Simulation summary

Zr2AgAl (space group P4/mmm, #123), +1.5% strain applied along the [110] axis | HSE06 hybrid DFT | calculated band gap 0.00 eV
Rb2AsAgCl6 (space group Fm-3m) | SCAN0 | calculated band gap 2.89 eV
33R-SiC, (11-20) biaxial strain, ε = +0.5% | HSE06 hybrid DFT | calculated band gap 2.83 eV; vs observed: unstrained SiC (33R, R3m): band gap = 3.0 eV
InTi5 (space group P-6m2, #187), P = 10 GPa | r2SCAN meta-GGA | calculated band gap 0.00 eV
FrLuS2 (space group P6_3/mmc, #194) | DFT-LDA | calculated band gap 1.83 eV
LaCo2Sn2B (space group P4/mmm) | HSE06 hybrid DFT | calculated band gap 0.00 eV
stannite Cu2CdGeS4 | HSE06 hybrid DFT | calculated band gap 1.65 eV; vs observed: Cu2CdGeS4 (orthorhombic wurtzite-like, Pmn21): band gap = 2.05 eV (quoted from earlier experiment)
Zr2PdAuCu2In2 (space group P-4m2, #115) | DFT-LDA | calculated band gap 0.00 eV